Calculated properties

1. WMoS2Se2 (space group Pm), -1.5% biaxial strain in the (001) plane, other dimensions held: GFN1-xTB (tight binding) theoretical minimum direct band gap 1.453 eV; vs measured: WMoS2Se2 (alloy, P63/mmc): optical gap 1.74 eV (nanostructure, UV-Vis absorbance)
2. molybdenum chromium oxide (MoCrO₆) (space group Amm2, #38), ε_biax = +0.75% in the (001) plane: LAK m_h* (harmonic average over directions) 1.531 mₑ
3. SnMoS3Se (space group P3m1), at 1.5 GPa: optB88-vdW theoretical electronic band gap 0.00 eV
4. Ge2SbGaTe5 (space group P3m1), -2.4% biaxial strain in the (0001) plane: rev-vdW-DF2 theoretical electronic band gap 0.00 eV
5. La₅N₄Sb (space group C2/m, #12): GGA-PBEsol d_min(N–first shell) 2.390 angstrom, longest N–X distance (X = first-shell neighbor) 2.732 angstrom
6. Mn₆FeNi₇ intermetallic (space group P4/mmm, #123), under biaxial strain of -4.5% in the (001) plane, other dimensions fixed: GGA-PBE DOS within ~0.4 eV of E_F 0.928 states/eV per atom, electron spin polarization in an energy window around E_F -46.71 %, maximum site-projected spin moment 3.392 Bohr magnetons, average in-plane stress (tensile positive) -17.25 GPa
7. HgBr (space group I4/mmm), -0.8% uniaxial strain along [100]: rev-vdW-DF2 strain energy 0.028 meV per atom, uniaxial stress (+ tensile, − compressive) -0.028 GPa
8. In₃P₂As (space group Imm2, #44): GGA-PBE unit-cell edge length a 4.269 angstrom, lattice parameter b 12.80 angstrom, c-axis lattice parameter 6.029 angstrom, mass per unit volume 4.852 g cm⁻³, average nearest-neighbour interatomic distance 2.595 angstrom, d_min(P–first shell) 2.582 angstrom
9. CuSe (space group Cmcm): DFT-LDA (remark: doubtful: it includes the strain energy of another functional's geometry) relative total energy (P63/mmc phase taken as zero) -15.97 meV per atom
10. zirconium molybdenum silicide (ZrMoSi₂) (space group Pmm2, #25), using the TiMoSi₂ cell parameters: r²SCAN DOS within ~0.2 eV of E_F 0.389 states/eV per atom, average Fermi velocity 6.352 10⁵ m/s
11. barium aluminum hafnium oxide (BaAl₂HfO₆) (space group P2₁/m, #11): GGA-PBEsol formation energy from the elements -2.95 eV/atom
12. NaGdGeO4 (space group Pnma): PBE+U magnetization M 1.00 μ_B/atom; vs measured: saturation moment per atom 1.01 μB (polycrystal, in a saturating field, 0.4 K, saturation magnetisation in fields up to 7 T)
13. cesium rubidium indium fluoride (Cs₂RbInF₆) (space group Fm3̄m, #225), ε_[111] = -1.5%, uniaxial: PET-OMat-S (machine-learned potential) strain energy 0.301 meV per atom, uniaxial stress (+ tensile, − compressive) -0.301 GPa
14. Sb₂Se₂Te (space group R3m, #160), under biaxial strain of +2% in the (0001) plane, other dimensions fixed: PBE+D3(BJ) (remark: doubtful: the gap is so narrow that the bands may be inverted) electron effective mass m* 0.12 mₑ
15. K₆CSe (space group P6̄m2, #187): r²SCAN (remark: doubtful) DOS within ~0.2 eV of E_F 0.394 states/eV per atom
16. hafnium vanadium oxide (Hf₃VO₈) (space group Amm2, #38): GGA-PBE magnetization M 0.08 μ_B/atom